Simulation summary

compound; symmetry; system; functional; remark; result; expt.
monoclinic K2Sc2B2TeO10; P2_1/c, no. 14; -; r2SCAN; -; volume 12 Å³ per atom; -
rhombohedral Sr4Te3; R-3m, no. 166; (0001) facet; r2SCAN+rVV10; -; work function 3.5 eV; -
defect chalcopyrite zinc thiogallate; -; (102) facet; HSE06, as a correction to r2SCAN+rVV10; -; "ionisation energy by HSE06 7.24 eV; electron affinity by HSE06 3.55 eV"; -
CuGaSeS; I212121; -; r2SCAN+rVV10; -; magnetic moment 0.0 μB per atom; -
BiAsO4; I41/a; (114) surface; r2SCAN+rVV10; -; surface energy 0.8 J/m²; -
tetragonal MgHg2; I4/mmm, no. 139; -; PBEsol; -; magnetic moment 0.0 μB per atom; -
ZrSiO4; I41/amd; neutral O vacancy; r2SCAN0; -; change of the net moment by a vacancy 0.00 μB; -
cubic LaTiO3; Pm-3m; -; r2SCAN; -; bulk modulus 200 GPa; -
tetragonal AgHg2GaTe4; I-42m, no. 121; gap: HSE06, wavelength: 589, thickness: 500; r2SCAN+rVV10 with independent particles and HSE06's gap, at long wavelengths; -; "long-wave refractive index by independent particles 3.33; long-wave birefringence by independent particles 0.021"; -
hexagonal Fe3Ni13; P-6m2, no. 187; -; r2SCAN; -; "elongation of the equilibrium shape 1; flatness of the equilibrium shape 1.04; share of the equilibrium shape on its main form of face 37 %; mean surface energy of the equilibrium shape 2.35 J/m²; formation energy of a 5 nm particle 0.122 eV per atom; sphericity of the equilibrium shape 0.94"; -
triclinic Cs2Li2TiO4; P-1, no. 2; -; r2SCAN; -; bulk modulus 40 GPa; -
PbZr4N3; P63/mmc; -; r2SCAN; -; volume 15 Å³ per atom; -
orthorhombic GaAl2N3; Cmc2_1, no. 36; -; r2SCAN; -; magnetic moment 0.0 μB per atom; -
Rh2InAl; P4/mmm; -; r2SCAN; -; "density 9.72 g/cm³; energy above competing phases 25 meV/atom; cohesive energy 5.03 eV/atom; states at Fermi level 0.30 per eV per atom"; -
Co2AlSn; Fm-3m; -; r2SCAN; -; "density 8.27 g/cm³; energy above competing phases 142 meV/atom; cohesive energy 4.20 eV/atom; states at Fermi level 0.28 per eV per atom"; -
wurtzite zinc selenide; P6_3mc, no. 186; point defect Na_Zn; r2SCAN, against HSE06's band edges; -; "defect's acceptor level, above the valence-band top 0.22 eV; defect's deepest level, from the nearer band edge 0.22 eV"; -
bct triiron boride; -; -; r2SCAN; -; "largest atomic moment 2.65 μB; magnetisation 2.15 T; size of the spin polarisation at Fermi level 33 %; lead of parallel spins over the best other order 127 meV per magnetic atom"; saturation magnetisation = 1.62 T (tetragonal, 298 K)
orthorhombic La3Mn4Sn4; Immm, no. 71; (011) facet; r2SCAN; -; adsorption energy of whole H2O in r2SCAN -0.90 eV; -
willemite (zinc silicate); -; temperature: 300; PET-OMAD, anharmonic (SCPH), on a structure that the potential relaxed and DFT didn't; -; "lowest static frequency in the superlattice at 300 K by SCPH in a learned potential 61 cm⁻¹; static frequency of the softest mode that doubles the cell at 300 K by SCPH in a learned potential 72 cm⁻¹; anharmonicity σ, with zero-point motion, at 300 K by SCPH in a learned potential 0.22; vibrational free energy at 300 K by SCPH in a learned potential 48.6 meV per atom; anharmonicity σ, without zero-point motion, at 300 K by SCPH in a learned potential 0.20"; -
MgHf4N5; I4/m; -; r2SCAN; 96% if the elements aren't told apart; share of the equilibrium shape on its main form of face 63 %; -
monoclinic CsKGeS2; C2/m, no. 12; -; r2SCAN+rVV10; -; "density 3.06 g/cm³; energy above competing phases 141 meV/atom; cohesive energy 3.41 eV/atom"; -
monoclinic AlNbO4; C2/m; -; HSE06; or more; electron mass in HSE06, in the heaviest direction 50 mₑ; -
Ti3Te2; I4/mmm; -; r2SCAN+rVV10; -; calculated band gap 0.0 eV; -
tetragonal Tl2CdGeSe4; I-42m, no. 121; -; QSGW; -; calculated band gap 1.9 eV; band gap = 1.52 eV (polycrystal, 300 K, optical absorption)